crystal	symmetry	case	method	remark	average volume per atom [Å^3/atom]	experimental value
CdGa2Se2	R-3m	-	PET-OMat-S (machine-learned potential)	-	29.4	-
Ag3TaSe2Te2	Cmm2	-	DFT (PBEsol)	-	29.8	-
In2Ga2Sb3As	P3m1	-1.5% biaxial strain in the (0001) plane	PET-MAD-S 1.6 (machine-learned potential)	-	29.7	-
Fe3Si	Fm-3m	-1.2% uniaxial strain along [110]	rMS-RPBEl	-	10.7	unstrained Fe3Si (Fm-3m): volume = 11.34 Å³/atom (diffraction)
TaNbCN	R3m	-	PET-OMAD-S (machine-learned potential)	-	10.8	-
Ge2BiSbS5	R3m	-	r2SCAN+rVV10	-	23.4	-
Al2GeS	I-42d	-1% equibiaxial strain in (110)	hybrid DFT (HSE06)	-	21.7	-
IrNi2Cu	P4/mmm	-	hybrid DFT (HSE06)	-	11.8	-
CuGaSn2O6	R3	-	DFT (PBEsol)	-	11.3	-
CaAuF5	P-1	-1% biaxial strain in the (001) plane	DFT (PBEsol)	-	17.3	-
BeZn2STe2	Imm2	-	DFT (r2SCAN)	-	23.4	-
Fe3GaSb2	P6/mmm	-	MACE-MPA-0 (machine-learned potential)	-	16.9	-
AlBN2	P3m1	-	TM	-	8.2	-
NiAs-type NbS	P63/mmc	-	vdW-DF3-opt1	-	15.4	volume = 15.42 Å³/atom (diffraction)
SrPdP	P63/mmc	-	DFT (PBEsol)	-	21.4	-
ScInTe2	C2/m	-	DFT-LDA	-	28.3	-
Heusler MnCo2Si	Fm-3m	-	PET-OMat-S (machine-learned potential)	-	11.2	volume = 11.09 Å³/atom (diffraction)
ordered BCl1.5I1.5	Pm	-	r2SCAN+D3(BJ)	-	34.1	-
SrLaPdIn	F-43m	-	DFT (r2SCAN)	-	28.5	-
BaCu2Ga	R-3m	-	AM05	-	22.0	-
TiNbB4	Pmma	2/2 superlattice	DFT (PBEsol)	-	8.8	-
Al2C	P63/mmc	-	TM	-	12.9	-
GdCuMnGe2	I-4m2	-	hybrid DFT (HSE06)	-	18.2	-
RaBe2P2	I4/mmm	-	PET-MAD-S 1.6 (machine-learned potential)	-	19.2	-
Lu5In	P4/mmm	-	DFT (PBEsol)	-	26.3	-
LaRu2Ga2C	P4/mmm	-	r2SCAN+SOC	-	16.1	-
M'-yttrium tantalate	-	-	DFT (r2SCAN)	-	12.3	volume = 12.22 Å³/atom (diffraction)
ordered MoGe0.4Si0.6	P4/mmm	-	DFT (PBEsol)	-	14.2	-
ordered Sn0.5Ge0.25Si0.25	C2	-	HISS	-	27.1	-
LuCoH6	R-3m	-	TPSS	doubtful: the cell may not be fully relaxed	6.4	-
Mg7Ga	Fm-3m	-	r2SCAN+D3(BJ)+SOC	-	21.0	-
Al5N2Sb3	Imm2	-	BEEF-vdW	-	20.2	-